According to rigid-ion Morse (force field), MgZn2O3 (#8) ((001) plane strained biaxially by +1.6%) has a strain-induced change in total energy of 2.694 meV/atom and an average in-plane stress (tensile positive) of 2.134 GPa.

At the SevenNet-0 (machine-learned potential) level, NbVZn6 (#123) ((001) plane strained biaxially by -1.5%) shows an average volume per atom of 14.7 Å³/atom.

According to PBE, alpha-gallium sesquioxide (#167) has an average volume per atom of 10.1 Å³/atom. As measured, Ga2O3 (C2/m) has a volume of 10.44 Å³/atom (273 K, diffraction).

According to PET-OMat-S (machine-learned potential), cubic strontium titanium trioxide (#221) ((001) plane strained biaxially by +3%) (remark: without LO-TO splitting) has an ω_max(Γ) of 506 cm^-1. In experiments on unstrained SrTiO3 (cubic perovskite, Pm-3m), the highest zone-centre phonon is 546 cm⁻¹ (earlier experimental reports).

According to PBE, MgGeO3 (R32) has an elastic constant C33 of 335.0 GPa, an elastic constant C44 of 92.64 GPa, a VRH Poisson's ratio of 0.263, an isotropic aggregate V_P of 7.888 km/s, a transverse elastic wave velocity in the polycrystal of 4.476 km/s and a θ_D from elastic constants of 687.9 K. Experiment gives MgGeO3 (ilmenite structure, R-3) a longitudinal speed of sound of 7.97 km/s (polycrystal) and a transverse speed of sound of 4.21 km/s (polycrystal).

According to PBE, CuPt-ordered InGaSb2 (-2.25% (0001) biaxial strain, out-of-plane dimension fixed) has a ⟨d_NN⟩ of 2.705 Å, a shortest Sb nearest-neighbour distance of 2.667 Å and a first-shell Sb bond distance (max.) of 2.839 Å.

At the PBEsol level, Li2AgF3 (#12) (remark: doubtful: it includes the strain energy of another functional's geometry) shows a ΔE_f of -2.15 eV per atom.

According to PBE, TaSiC2 (#156) (P3m1 atomic arrangement with 12% mixed pairs) (remark: doubtful: it includes the strain energy of another functional's geometry) has a ΔE relative to the P63mc configuration of -133.4 meV/atom.